Calculated properties

trigonal ZrSnPtS$_6$ [P3m1, #156] by HSE06+D3(BJ) (remark: without LO-TO splitting) → highest-frequency Γ mode without LO–TO splitting 384 cm⁻¹
trigonal SrCrF$_6$ [P312, #149], on the lattice of SrMoF6 by r²SCAN (remark: without LO-TO splitting) → highest-frequency Γ mode without LO–TO splitting 596 cm⁻¹
Li2ScGaTe4 [I-4] by GGA-PBEsol (remark: without LO-TO splitting) → highest-frequency Γ mode without LO–TO splitting 308 cm⁻¹
Mg2HfO4 [Imma] by GGA-PBEsol (remark: without LO-TO splitting) → highest-frequency Γ mode without LO–TO splitting 670 cm⁻¹
monoclinic ordered Zr$_{0.5}$Ti$_{0.5}$Ta$_2$Mo$_3$ [C2/m, #12], at 5 GPa by GGA-PBEsol (remark: without LO-TO splitting) → highest-frequency Γ mode without LO–TO splitting 267 cm⁻¹
rock-salt CdO, -0.8% uniaxial strain along [001] by PET-OMat-S (machine-learned potential) (remark: without LO-TO splitting) → highest-frequency Γ mode without LO–TO splitting 253 cm⁻¹; vs lab value: unstrained CdO (rocksalt, Fm-3m): highest zone-centre phonon = 262 cm⁻¹ (infrared measurements)
wurtz-stannite Cu$_2$CdSiSe$_4$ by PET-OMat-S (machine-learned potential) (remark: without LO-TO splitting) → highest-frequency Γ mode without LO–TO splitting 391 cm⁻¹
orthorhombic Sc$_2$TiN [Immm, #71], on the lattice of Sc2ZrN by GGA-PBEsol (remark: without LO-TO splitting) → highest-frequency Γ mode without LO–TO splitting 523 cm⁻¹
cubic Co$_7$Al [Fm-3m, #225], +0.75% uniaxial strain along [001] by PET-OMat-S (machine-learned potential) (remark: without LO-TO splitting) → highest-frequency Γ mode without LO–TO splitting 364 cm⁻¹
orthorhombic BePbPAs [I2$_1$2$_1$2$_1$, #24] by PET-OMat-S (machine-learned potential) (remark: without LO-TO splitting) → highest-frequency Γ mode without LO–TO splitting 535 cm⁻¹
rhombohedral BeHg$_2$ZnTe$_4$ [R3m, #160] by r²SCAN (remark: without LO-TO splitting) → highest-frequency Γ mode without LO–TO splitting 458 cm⁻¹
LaBiO2Cl2 [P4mm] by r²SCAN (remark: without LO-TO splitting) → highest-frequency Γ mode without LO–TO splitting 471 cm⁻¹
metacinnabar (HgS), +1% uniaxial strain along [001], other dimensions held by optPBE-vdW (remark: without LO-TO splitting) → highest-frequency Γ mode without LO–TO splitting 148 cm⁻¹; vs lab value: HgS (F-43m): highest zone-centre phonon = 177 cm⁻¹ (film, optical spectra)
tetragonal YTaO$_4$ [I-4m2, #119] by MACE-MPA-0 (machine-learned potential) (remark: without LO-TO splitting) → highest-frequency Γ mode without LO–TO splitting 671 cm⁻¹; vs lab value: YTaO4 (C2/c): highest zone-centre phonon = 825 cm⁻¹ (powder, Raman at room temperature)
orthorhombic Zr$_2$AgAl [Pmm2, #25] by PET-MAD-S 1.6 (machine-learned potential) (remark: doubtful: it relaxed to a cell whose proportions differ from the given one's by over 8%; without LO-TO splitting) → highest-frequency Γ mode without LO–TO splitting 297 cm⁻¹
monoclinic ordered AlP$_{0.5}$Sb$_{0.5}$ [C2/m, #12] by r²SCAN (remark: without LO-TO splitting) → highest-frequency Γ mode without LO–TO splitting 316 cm⁻¹